Calculated properties

K<sub>2</sub>SnO<sub>3</sub> (potassium metastannate) (space group Pnma, No. 62) (+3% biaxial strain in the (100) plane) was studied in GGA-PBEsol, where its volume equals 18 Å3/atom. In experiments on unstrained K2SnO3 (Pnma), the volume is 17.66 Å³/atom (diffraction). B2 ScRh (space group Pm-3m, No. 221) was studied in r²SCAN, where its volume equals 17 Å3/atom. When it is measured, the volume is 16.45 Å³/atom (diffraction). Within PET-OMAD-S (machine-learned potential), ordered In<sub>0.5</sub>Ga<sub>0.5</sub>N (space group P-4m2, No. 115) (+3% uniaxial strain along [110]) is found to have a volume of 13 Å3/atom. CaZnF<sub>4</sub> (space group P4/mmm, No. 123) was studied in GGA-PBE, where its volume equals 12 Å3/atom. When CaZnF4 (I41/a) is measured, the volume is 13.00 Å³/atom (diffraction). Within rVV10, ZrPtS<sub>4</sub> (space group C2/m, No. 12) (-0.8% uniaxial strain along [001]) is found to have a volume of 21 Å3/atom. Within PET-OMat-S (machine-learned potential), alumotantite (aluminum orthotantalate) (-1% biaxial strain in the (100) plane) is found to have a volume of 10 Å3/atom. When unstrained AlTaO4 (Pbcn) is measured, the volume is 10.06 Å³/atom (diffraction). Within GGA-PBEsol, Na<sub>2</sub>H<sub>2</sub>OS (space group Pm, No. 6) is found to have a volume of 14 Å3/atom. Fe3C (space group Cmcm) (at 6 GPa) was studied in MACE-MPA-0 (machine-learned potential), where its volume equals 9 Å3/atom. Experiment gives Fe3C (Pnma) at ambient pressure a volume of 9.69 Å³/atom (240 K, diffraction). Within GGA-PBEsol, GaSc5N6 (space group P-6m2) is found to have a volume of 13 Å3/atom. Within PBE+U, Eu<sub>2</sub>YCo (space group Pnma, No. 62) is found to have a volume of 31 Å3/atom. WSnS<sub>3</sub>Te (space group P-6m2, No. 187) was studied in PBE+D3(BJ), where its volume equals 21 Å3/atom. Within optB86b-vdW, half-Heusler HfNiSi (+0.75% uniaxial strain along [001]) is found to have a volume of 16 Å3/atom.